Computed values

[PET-MAD-S 1.6 (machine-learned potential)] ScAl2BSb4 (P3m1): cell volume per atom = 28 Å³ per atom
[DFT (LDA)] SnGe7 (Pmm2): cell volume per atom = 23 Å³ per atom
[DFT (LDA)] ordered W0.75Mo0.25Te2 (P-6m2): cell volume per atom = 24 Å³ per atom
[PET-OMat-S (machine-learned potential)] Cd2CrO4 (I4/mmm), pressure: 10 GPa: cell volume per atom = 11 Å³ per atom
[SevenNet-0 (machine-learned potential)] TiMoC (R3m): cell volume per atom = 13 Å³ per atom
[vdW-DF] Ga4BiAs2Sb (Pmm2): cell volume per atom = 30 Å³ per atom
[DFT-PBEsol] GeZrO4 (Cmmm), uniaxial [010] strain of +1%: cell volume per atom = 11 Å³ per atom; vs experiment: unstrained GeZrO4 (I41/a): volume 10.41 Å³/atom (diffraction)
[PET-OMAD-S (machine-learned potential)] ZnSiN2 (R3m), +0.8% biaxial strain in the (0001) plane: cell volume per atom = 11 Å³ per atom
[GFN1-xTB (tight binding)] BN (P-6m2), -0.8% biaxial strain in the (0001) plane: cell volume per atom = 9 Å³ per atom; vs experiment: unstrained BN (F-43m): volume 5.91 Å³/atom (diffraction)
[PBE+U] NiVF5 (C2/c): cell volume per atom = 13 Å³ per atom
[PET-OMat-S (machine-learned potential)] Ti2CGa MAX phase (P6_3/mmc): cell volume per atom = 14 Å³ per atom
[vdW-DF-cx] fluorite MgF2, uniaxial [110] strain of -2%: cell volume per atom = 10 Å³ per atom; vs experiment: unstrained MgF2 (P42/mnm): volume 10.87 Å³/atom (diffraction)
[PET-OMAD-S (machine-learned potential)] ordered Ga0.5Al0.5As0.5Sb0.5 (P3m1): cell volume per atom = 26 Å³ per atom
[DFT (LDA)] InAlN2 (P3m1), +1% uniaxial strain along [0001]: cell volume per atom = 13 Å³ per atom
[DFT (LDA)] rocksalt TaC: cell volume per atom = 11 Å³ per atom; vs experiment: volume 11.04 Å³/atom (diffraction)
[DFT-PBE] SnGe3Si2N8 (Pm): cell volume per atom = 13 Å³ per atom